DFT results

Task: estimate the PET-OMat-S (machine-learned potential) result for hexagonal Mg$_{2}$Ni.
Answer: V/N 17.0 A^3/atom
Measurements on Mg2Ni (P6222) find a volume of 17.17 Å³/atom (diffraction).

Task: estimate the r²SCAN+rVV10 result for Sn$_{2}$Ge$_{2}$SSe$_{3}$ (Pm) (-1% biaxial strain in the (001) plane).
Answer: V/N 24.6 A^3/atom

Task: estimate the r2SCAN meta-GGA result for NaNb2O5 (Cmmm).
Answer: V/N 12.2 A^3/atom

Task: estimate the DFT (PBE) result for PdAu$_{6}$AgIn$_{2}$ (P3m1).
Answer: V/N 20.7 A^3/atom

Task: estimate the MACE-MPA-0 (machine-learned potential) result for ZnSnN$_{2}$ (P3m1).
Answer: V/N 14.0 A^3/atom

Q: What does r2SCAN meta-GGA give for wurtzite CdTe (P63mc)?
A: The V/N is 35.3 A^3/atom.
In the lab, CdTe (F-43m) shows a volume of 34.01 Å³/atom (diffraction).

Q: What does PET-MAD-S 1.6 (machine-learned potential) give for Cd2SeTe (P3m1)?
A: The V/N is 32.0 A^3/atom.

Task: estimate the PET-OMat-S (machine-learned potential) result for ordered Sn$_{1.5}$Ge$_{1.5}$N$_{4}$ (R3).
Answer: V/N 13.6 A^3/atom

Task: estimate the SevenNet-l3i5 (machine-learned potential) result for Ir$_{2}$RhCoAl$_{4}$ (P4/mmm).
Answer: V/N 13.2 A^3/atom

Task: estimate the r2SCAN meta-GGA result for CaCO$_{3}$ (Pnma) (+0.8% biaxial strain in the (001) plane).
Answer: V/N 12.5 A^3/atom
Experiment gives unstrained CaCO3 (Pnma) a volume of 11.35 Å³/atom (diffraction).

Task: estimate the DFT (PBE) result for Li2CoTiO4 (C2/m).
Answer: V/N 9.2 A^3/atom

Q: What does r²SCAN+rVV10 give for 1T-TiTe$_{2}$?
A: The V/N is 27.4 A^3/atom.
As measured, it has a volume of 26.76 Å³/atom (diffraction).

Q: What does DFT-LDA give for zinc-blende ZnS (F-43m)?
A: The V/N is 18.6 A^3/atom.
When it is measured, the volume is 19.09 Å³/atom (diffraction).

Q: What does rigid-ion Morse (force field) give for ilmenite MgSnO$_{3}$?
A: The V/N is 11.5 A^3/atom.

Q: What does DFT (PBEsol) give for MgRh$_{6}$P$_{4}$ (P$\bar{6}$m2) (+2% biaxial strain in the (0001) plane)?
A: The V/N is 13.7 A^3/atom.
In the lab, unstrained MgRh6P4 (P-6m2) shows a volume of 13.69 Å³/atom (diffraction).

Q: What does DFT (PBEsol) give for marcasite-type FeP$_{2}$?
A: The V/N is 12.3 A^3/atom.

Q: What does DFT-LDA give for bcc Ti?
A: The V/N is 15.9 A^3/atom.
In the lab, it shows a volume of 17.68 Å³/atom (298 K, diffraction).

Q: What does DFT (PBE) give for chalcopyrite CuGaSe$_{2}$ (at 2 GPa)?
A: The V/N is 21.9 A^3/atom.
In the lab, CuGaSe2 (I-42d) at ambient pressure shows a volume of 21.76 Å³/atom (293 K, diffraction).

Task: estimate the optB88-vdW result for ordered Ta$_{0.2}$Nb$_{0.8}$N (C2/m) (at 5 GPa).
Answer: V/N 10.8 A^3/atom

Task: estimate the r²SCAN+D3(BJ) result for Zn3Sn5O8 (P4mm).
Answer: V/N 16.6 A^3/atom

Task: estimate the CHGNet 0.3.0 (machine-learned potential) result for Ruddlesden-Popper Sr$_{2}$SnO$_{4}$ (I4/mmm).
Answer: V/N 15.4 A^3/atom

Q: What does DFT-LDA give for 3R-MoSe2 (R3m)?
A: The V/N is 19.7 A^3/atom.

Q: What does DFT (PBEsol) give for GaAl$_{2}$ (C2/c) (at 16 GPa)?
A: The V/N is 14.4 A^3/atom.

Task: estimate the PET-OMat-S (machine-learned potential) result for YAlO3 (Pnma) (+1% uniaxial strain along [001]).
Answer: V/N 10.5 A^3/atom
In experiments on unstrained YAlO3 (P63/mmc), the volume is 12.34 Å³/atom (diffraction).